Compound & Space group & Case & Theory & Result & experiment \\
\hline
Ag2GeSTe2 & Cmc21 & -1.6% uniaxial strain along [100] & hybrid DFT (HSE06) & calculated direct gap E_g,dir 0.868 eV; optical transition energy (median) 3.685 eV & - \\
α-tellurium(IV) oxide & - & -2% strain applied along the [001] axis & DD-r2SCANH & calculated direct gap E_g,dir 4.747 eV & unstrained TeO2 (alpha-TeO2 (paratellurite), P41212): smallest direct gap 3.79 eV (powder, diffuse reflectance spectroscopy) \\
ordered Mg₀.₅Cd₀.₅CN₂ & R3̄m, No. 166 & - & evGW0@r2SCAN & calculated direct gap E_g,dir 5.236 eV & - \\
ordered Cd₀.₂₅Zn₀.₇₅O & P4̄m2, No. 115 & -2.25% equibiaxial strain in (001), other strain components zero & hybrid DFT (HSE06) & calculated direct gap E_g,dir 1.846 eV; optical transition energy (median) 9.726 eV; elastic strain energy 12.44 meV atom⁻¹; average of the two in-plane principal stresses (tension taken as positive) -6.792 GPa & Cd0.25Zn0.75O (alloy, P63mc): band gap 2.46 eV (film, near-band-edge luminescence) \\
Cd2GeSiN4 & I-42m & -1.5% biaxial strain in the (001) plane & DFT (r2SCAN) & calculated direct gap E_g,dir 1.099 eV & - \\
brannerite-type zinc metavanadate & - & - & r2SCAN0 & calculated direct gap E_g,dir 4.654 eV & smallest direct gap 2.6 eV (powder, diffuse reflectance) \\
lithium niobate-type zinc metagermanate & - & - & PBEsol+D3 & calculated direct gap E_g,dir 1.617 eV & - \\
Ca₂ScTaO₆ & P4/mmm, No. 123 & - & PBEsol0 & calculated direct gap E_g,dir 4.049 eV & - \\
CaOF & C2/m, No. 12 & +3.6% equibiaxial strain in (001), other strain components zero & r2SCAN+rVV10 & calculated direct gap E_g,dir 4.437 eV & - \\
C₁₄H₁₈Ag₂Cl₄N₂ & C2/m, No. 12 & +3% equibiaxial strain in (001), other strain components zero & r2SCAN+D3(BJ) & calculated direct gap E_g,dir 0.903 eV & - \\
C2N4O4S3 & C2/c & - & SCAN+rVV10 & calculated direct gap E_g,dir 2.050 eV & - \\
HfSnPtSe₆ & R3, No. 146 & - & DFT (PBEsol) & calculated direct gap E_g,dir 1.127 eV & - \\
YInCu2Te4 & P2/m & - & hybrid DFT (HSE06) & calculated direct gap E_g,dir 0.573 eV; optical transition energy (median) 3.619 eV & - \\
C₂H₄O₂SSe & Pc, No. 7 & at a pressure of 3 GPa & RS-DDH & calculated direct gap E_g,dir 5.380 eV & - \\
Nb₂S₅ & Pnma, No. 62 & - & DFT (PBEsol) & calculated direct gap E_g,dir 0.745 eV & - \\
C₄H₅N₃O₅ & P1̄, No. 2 & - & HSE06+D3(BJ) & calculated direct gap E_g,dir 3.728 eV & - \\
Mg₃TeSe₂ & Immm, No. 71 & ε_biax = -2% in the (010) plane & DFT (LDA) & calculated direct gap E_g,dir 0.829 eV & - \\
La₂CdPtO₆ & R3̄, No. 148 & -2.4% strain applied along the [11̄00] axis & hybrid DFT (HSE06) & calculated direct gap E_g,dir 3.339 eV; elastic strain energy 1.269 meV atom⁻¹; uniaxial stress σ (positive in tension) 0.145 GPa & - \\
W₂MoSe₆ & P6̄m2, No. 187 & ε_biax = -1.5% in the (0001) plane & sX-LDA & calculated direct gap E_g,dir 1.764 eV & - \\
3R-LaCuO₂ & - & ε_biax = -1.5% in the (112̄0) plane & hybrid DFT (HSE06) & calculated direct gap E_g,dir 3.909 eV; elastic strain energy 5.169 meV atom⁻¹; average of the two in-plane principal stresses (tension taken as positive) -3.084 GPa & - \\
CaSiP₂O₈ & C2/c, No. 15 & -1.2% strain applied along the [001] axis & hybrid DFT (HSE06) & calculated direct gap E_g,dir 8.008 eV & - \\
N-niobia & - & ε_biax = +2% in the (001) plane & HISS & calculated direct gap E_g,dir 4.169 eV; hole effective mass (harmonic mean over directions) 8.703 mₑ; elastic strain energy 15.16 meV atom⁻¹; average of the two in-plane principal stresses (tension taken as positive) 8.401 GPa & unstrained Nb2O5 (orthorhombic T-phase, Pbam): band gap 3.42 eV (powder, UV-vis spectroscopy) \\
YSe₂ (yttrium diselenide) & Immm, No. 71 & - & DFT (r2SCAN) & calculated direct gap E_g,dir 1.045 eV & - \\
Na₄CdAs₂ & R3̄m, No. 166 & ε_biax = +2.4% in the (0001) plane & evGW0@r2SCAN & calculated direct gap E_g,dir 1.561 eV & - \\